Simulation summary

Calculations on HfTi5N6 (P-1) (-2.4% biaxial strain in the (100) plane) with GFN1-xTB (tight binding) yield a volume of 9.0 Å³/atom.
With DFT (PBE), we obtain for Co3Ni5Si8 (#6) (under uniaxial strain of +2% in the [001] direction) a volume of 12.1 Å³/atom.
Calculations on rock-salt PbTe (Fm-3m) with rVV10 yield a volume of 35.9 Å³/atom. When it is measured, the volume is 33.61 Å³/atom (298 K, diffraction).
With GFN1-xTB (tight binding), we obtain for AlB5N6 (#8) (under biaxial strain of +2.4% in the (001) plane) a volume of 7.0 Å³/atom.
Calculations on Ba2MnMoO6 (#225) with DFT (PBEsol) yield a volume of 12.9 Å³/atom. Measurements on it find a volume of 13.62 Å³/atom (diffraction).
Calculations on CuO (#194) (under biaxial strain of +3% in the (0001) plane) with DFT (LDA) (remark: doubtful: it relaxed to a cell whose proportions differ from the given one's by over 8%) yield a volume of 11.2 Å³/atom. In the lab, unstrained CuO (C2/c) shows a volume of 9.85 Å³/atom (diffraction).
Calculations on cubic ReO3 (#221) with AM05 yield a volume of 13.3 Å³/atom. Measurements on it find a volume of 13.02 Å³/atom (diffraction).
Calculations on sulvanite-type Cu3VTe4 with DFT (r2SCAN) yield a volume of 25.8 Å³/atom.
With PET-OMat-S (machine-learned potential), we obtain for Ir (Im-3m) a volume of 15.1 Å³/atom. Experimentally, Ir (Fm-3m) has a volume of 14.15 Å³/atom (diffraction).
Calculations on cubic BaSnO3 (#221) with MACE-MPA-0 (machine-learned potential) yield a volume of 14.6 Å³/atom. Measurements on it find a volume of 13.87 Å³/atom (diffraction).
Calculations on FePd (#221) with DFT (PBEsol) (remark: not the ground state) yield a volume of 13.6 Å³/atom.
Calculations on W2Se3S (Cm) with DFT (LDA) yield a volume of 18.9 Å³/atom.